DFT results

CuSc3SiS7 (space group P63) by r²SCAN => V/N 18.3 Å³ per atom
LiTi$_{2}$Ta$_{6}$Nb$_{10}$C$_{15}$S$_{6}$ (space group C2/m, #12) by r²SCAN => V/N 12.9 Å³ per atom
LiHgGaF$_{6}$ (space group P$\bar{3}$1c, #163) by r²SCAN+rVV10 => V/N 12.1 Å³ per atom
KLaO (space group P4/nmm, #129) by r²SCAN => V/N 41.0 Å³ per atom
yttrium chloride (YCl$_{3}$) (space group P6$_{3}$/mmc, #194) by r²SCAN+D4 => V/N 32.9 Å³ per atom [experiment: YCl3 (C2/m): volume = 31.05 Å³/atom (diffraction)]
YRhGe$_{2}$ (space group Cmcm, #63) by r²SCAN => V/N 19.1 Å³ per atom
La$_{2}$PS (space group R$\bar{3}$m, #166) by r²SCAN => V/N 26.7 Å³ per atom
PbBi$_{2}$O$_{4}$ (space group P1, #1) by optB86b-vdW => V/N 18.2 Å³ per atom
Sc$_{5}$As$_{4}$S$_{2}$ (space group C2/m, #12) by r²SCAN => V/N 21.3 Å³ per atom
ThAu2Al2 (space group P4/nmm) by r²SCAN => V/N 20.1 Å³ per atom
BaCr$_{4}$S$_{7}$ (space group P2$_{1}$/c, #14) by r²SCAN => V/N 19.2 Å³ per atom
Li2MgSiSe4 (space group I-4) by r²SCAN => V/N 23.8 Å³ per atom